Crystal, Symmetry, Method, Remark, Result, measured
orthorhombic CaPt3O6, "Cmmm, orthorhombic", r2SCAN+rVV10, -, volume 11.8 A^3/atom, -
orthorhombic ScOCl, "Pmmn, orthorhombic", r2SCAN, or more, effective electron mass mn* in the direction of largest mass 50 m0, -
monoclinic Cu2CdGeS4, "Pc, monoclinic", r2SCAN, -, electronic contribution to the dielectric constant 7.99, -
tetragonal NaTlF4, "I4_1/amd, tetragonal", r2SCAN, -, density 6.52 g/cm^3; formation energy with respect to competing phases -21 meV atom⁻¹; cohesive energy per atom 3.49 eV atom⁻¹, -
orthorhombic CaMgSi, "Pnma, orthorhombic", "derived from G₀W₀@r2SCAN (without spin-orbit coupling, for such light atoms)", -, calculated absolute offset from 0.95 eV of the G₀W₀ energy gap Eg including spin-orbit interaction 0.46 eV, -
monoclinic Ag2TaNbO6, "C2/m, monoclinic", r2SCAN, -, density 6.82 g/cm^3; formation energy with respect to competing phases -3 meV atom⁻¹; cohesive energy per atom 5.88 eV atom⁻¹, -
Na13Sn3Te2, I4/mmm, r2SCAN, -, volume 29.2 A^3/atom, -
hexagonal La2O3, "P-3m1, trigonal", r2SCAN, -, density 6.59 g/cm^3; formation energy with respect to competing phases -448 meV atom⁻¹; cohesive energy per atom 6.96 eV atom⁻¹, "density = 6.51 g/cm³ (theoretical full density), cohesive energy = 6.98 eV per atom (atomization enthalpy at 298 K, from measured heats, thermochemical cycle)"
CsIn(CO3)2, R-3, HSE06, -, ΔEf -1.64 eV atom⁻¹, -
rhombohedral K7Li6Be6(PF6)F24, "R3, rhombohedral", r2SCAN+rVV10, -, ΔEf -3.27 eV atom⁻¹, -
HBO2, Cc, r2SCAN+D4, -, ΔEf -1.97 eV atom⁻¹, "HBO2 (orthorhombic, form III, Pnma): formation enthalpy = -791 kJ/mol (298.15 K, solution calorimetry in water)"
rhombohedral Cs2Pb2O3, "R-3m, rhombohedral", DD-r2SCANH with spin-orbit coupling, -, calculated E_gap 2.20 eV, -